First-principles data

PET-OMat-S (machine-learned potential) run on strontium arsenide (SrAs2) (No. 11) finished: E_form = -0.76 eV per atom
DFT (PBEsol) run on ScY2LuO6 (P3m1) finished: E_form = -3.55 eV per atom
r2SCAN+D3(BJ) run on Be2Ge2PAs3 (No. 5) finished: E_form = -0.26 eV per atom
DFT-LDA run on Ga2SbTe4 (I4/m) finished: E_form = -0.12 eV per atom
MACE-MPA-0 (machine-learned potential) run on barium calcium bismuth oxide (BaCa4Bi2O2) (No. 25) finished: E_form = -1.76 eV per atom
vdW-DF-cx run on Al4GaInN4P2 (No. 8) (remark: doubtful: it includes the strain energy of another functional's geometry) finished: E_form = -0.59 eV per atom
r2SCAN+D3(BJ)-ATM run on ordered Hf0.25Zr0.75O2 (No. 1) (remark: doubtful: it includes the strain energy of another functional's geometry) finished: E_form = -3.78 eV per atom
LAK run on RhIr4Al5 intermetallic (No. 123) finished: E_form = -1.10 eV per atom
rVV10 run on W2STe3 (P-3m1) finished: E_form = -0.15 eV per atom
HSE06 hybrid DFT run on Au4Mg3In5 (P-43m) finished: E_form = -0.38 eV per atom
RPA@r2SCAN run on TaHfS3Se (No. 156) finished: E_form = -1.38 eV per atom
PET-OMat-S (machine-learned potential) run on rubidium lead iridium hydride (RbPbIrH6) (No. 156) finished: E_form = -0.17 eV per atom
HSE06 hybrid DFT run on Nb2PtCu intermetallic (No. 139) finished: E_form = -0.30 eV per atom
DFT (PBEsol) run on RbKGeAs2 (No. 46) finished: E_form = -0.38 eV per atom
DFT-LDA run on CdP2 (P-3m1) (remark: doubtful: it relaxed to a cell whose proportions differ from the given one's by over 8%) finished: E_form = 0.12 eV per atom
r2SCAN+SOC run on IrRh7 intermetallic (No. 225) finished: E_form = -0.01 eV per atom
PET-OMat-S (machine-learned potential) run on ordered In0.75Ga0.25As (No. 115) finished: E_form = -0.24 eV per atom
r2SCAN meta-GGA run on wurtzite magnesium telluride (No. 186) finished: E_form = -1.06 eV per atom; vs lab value: formation enthalpy = -208 kJ/mol (powder, tabulated experimental enthalpy)
OFR2 run on barium cadmium copper arsenide (BaCdCuAs2) (No. 119) finished: E_form = -0.56 eV per atom
MACE-MPA-0 (machine-learned potential) run on hafnium zirconium carbide (Hf3ZrC) (No. 221) finished: E_form = -0.30 eV per atom
r2SCAN+rVV10 run on Cd3MgSeTe3 (No. 156) (remark: doubtful: it includes the strain energy of another functional's geometry) finished: E_form = -0.67 eV per atom
DFT (PBEsol) run on Sc4As3Se (No. 65) finished: E_form = -1.53 eV per atom
N12 run on K3In2I5 (C2/m) finished: E_form = -1.00 eV per atom
PET-OMat-S (machine-learned potential) run on ZrPt3Si2 (P6/mmm) finished: E_form = -0.63 eV per atom